Computed values

Crystal & Space group & Case & Method & Remark & Result & observed \\
\hline
LaSi & Cmcm & on the lattice of YbSi & r2SCAN & - & mean density of states in a window of roughly ±0.2 eV centred on E$_{F}$ 0.705 states/eV per atom; mean carrier speed at the Fermi energy 3.794 10⁵ m/s & - \\
Nb$_{3}$V$_{3}$CN$_{5}$ & Cm & - & r2SCAN & doubtful: it includes the strain energy of another functional's geometry & heat of formation -1.03 eV/atom & - \\
Pd$_{2}$Os$_{2}$GdB$_{4}$ & P4$_{2}$ & - & PBE+U & - & a 7.608 Å; lattice parameter c 4.066 Å & - \\
TaSbS$_{5}$ & I4mm & - & PBE & doubtful: it includes the strain energy of another functional's geometry & heat of formation -0.17 eV/atom & - \\
VTi$_{3}$C$_{2}$N$_{2}$ & Cm & -1.2% biaxial strain in the (001) plane & GFN1-xTB (tight binding) & - & ΔE vs. the undeformed cell 3.350 meV/atom; average in-plane normal stress (+ tensile, − compressive) -5.572 GPa & - \\
IrPtGe2 & Pmn21 & at 9 GPa & r2SCAN & - & mean density of states in a window of roughly ±0.2 eV centred on E$_{F}$ 0.130 states/eV per atom & - \\
ordered In$_{0.5}$Ga$_{0.5}$P$_{0.25}$As$_{0.75}$ & R3m & - & PET-OMat-S (machine-learned potential) & - & heat of formation -0.27 eV/atom & - \\
GaCr$_{3}$B$_{4}$ & Pmmm & - & PET-OMat-S (machine-learned potential) & - & lowest ω$_{opt}$(Γ) (< 0 if imaginary) 129.0 cm-1 & - \\
GaP & R-3m & - & rVV10 & - & V/N 21.3 A^3/atom & GaP (F-43m): volume = 20.24 Å³/atom (diffraction) \\
ZrPtSi2 & Pmc21 & -2% uniaxial strain along [010] & PBEsol & - & V/N 16.2 A^3/atom & - \\
ordered Cd$_{0.4}$Zn$_{0.6}$S$_{0.6}$Se$_{0.4}$ & R3m & - & LDA & - & V/N 22.2 A^3/atom & - \\
ordered Sn$_{0.5}$GeSi$_{1.5}$N$_{4}$ & Pm & - & PET-MAD-S 1.6 (machine-learned potential) & - & Hill shear modulus 86.68 GPa; polycrystalline Young's modulus (Hill) 222.8 GPa; Poisson's ratio ν$_{H}$ in the Hill approximation 0.285; empirically estimated Vickers hardness 13.09 GPa; longitudinal wave speed c$_{L}$ in a polycrystal 7.925 km s⁻¹; S-wave velocity of the polycrystalline material 4.343 km s⁻¹ & - \\